CoNiH2 (space group P4/mmm) was studied in r2SCAN meta-GGA, where its site magnetic moment (max.) equals 1.60 μB, its saturation magnetisation μ_0M_s equals 0.00 T, its magnitude of the spin polarization at the Fermi level equals 0.0 % and its E(lowest non-FM order) − E(FM) equals -42 meV per magnetic atom.
In experiments on FeVO4 (P-1), the ordered moment is 4.51 μB (for Fe, the largest of three sites, along the ellipse's major axis, at 2 K, by neutron diffraction). iron vanadate (FeVO₄) (space group No. 159) was studied in r2SCAN+U, where its site magnetic moment (max.) equals 3.78 μB, its saturation magnetisation μ_0M_s equals 0.00 T and its E(lowest non-FM order) − E(FM) equals -18 meV per magnetic atom.
Experiment gives KCrSe2 (R-3m) a saturation moment per atom of 0.6825 μB (in a saturating field, 2 K, vibrating-sample magnetometry). Within r2SCAN+rVV10, KCrSe2 (space group R-3m) (remark: the magnetic order is undecided) is found to have a site magnetic moment (max.) of 2.99 μB, a saturation magnetisation μ_0M_s of 0.38 T and an E(lowest non-FM order) − E(FM) of 0.0 meV per magnetic atom.
CdMn₂O₃ (space group No. 36) was studied in r2SCAN+U, where its site magnetic moment (max.) equals 4.01 μB, its saturation magnetisation μ_0M_s equals 0.00 T and its E(lowest non-FM order) − E(FM) equals -76 meV per magnetic atom.
CoVO₃ (space group No. 2) was studied in r2SCAN+U, where its site magnetic moment (max.) equals 2.53 μB and its saturation magnetisation μ_0M_s equals 0.00 T.
Within r2SCAN meta-GGA, Eu₃FeO₆ (space group No. 36) (remark: the magnetic order is undecided) is found to have a site magnetic moment (max.) of 5.96 μB, a saturation magnetisation μ_0M_s of 1.07 T and an E(lowest non-FM order) − E(FM) of -4 meV per magnetic atom.
NaCr₅Se₈ (space group No. 12) was studied in r2SCAN meta-GGA, where its site magnetic moment (max.) equals 3.01 μB, its saturation magnetisation μ_0M_s equals 0.59 T and its E(lowest non-FM order) − E(FM) equals 15 meV per magnetic atom.
Within r2SCAN+rVV10, Mn₂PI (space group No. 164) is found to have a site magnetic moment (max.) of 4.28 μB, a saturation magnetisation μ_0M_s of 0.00 T and an E(lowest non-FM order) − E(FM) of -313 meV per magnetic atom.
Within r2SCAN meta-GGA, Co2BeGe2 (space group P-4c2) is found to have a site magnetic moment (max.) of 0.12 μB, a saturation magnetisation μ_0M_s of 0.00 T, a magnitude of the spin polarization at the Fermi level of 34 % and an E(lowest non-FM order) − E(FM) of 0.0 meV per magnetic atom.
Measurements on PdF3 (R-3) find an ordered moment of 1.75 μB (powder, for Pd, neutron diffraction) and a saturation moment per atom of 0.225 μB (LiSbF6 type, 4.2 K, magnetization vs 1/H). palladium trifluoride (PdF₃) (space group No. 148) was studied in DFT (PBE), where its site magnetic moment (max.) equals 0.89 μB, its saturation magnetisation μ_0M_s equals 0.00 T and its E(lowest non-FM order) − E(FM) equals -12 meV per magnetic atom.
Within r2SCAN+U, CuMg₃Ni₂O₆ (space group No. 12) is found to have a site magnetic moment (max.) of 1.69 μB, a saturation magnetisation μ_0M_s of 0.00 T and an E(lowest non-FM order) − E(FM) of -3 meV per magnetic atom.
Measurements on NaFeO2 (R-3m) find a saturation moment per atom of 1.25 μB (in a saturating field, pulsed-field magnetization to 25 T). Measurements on NaFeO2 (β, Pna21) find an ordered moment of 4.2 μB (for Fe, 290 K). Within r2SCAN meta-GGA, α-NaFeO2 (space group R-3m) is found to have a site magnetic moment (max.) of 3.90 μB, a saturation magnetisation μ_0M_s of 0.00 T and an E(lowest non-FM order) − E(FM) of -18.3 meV per magnetic atom.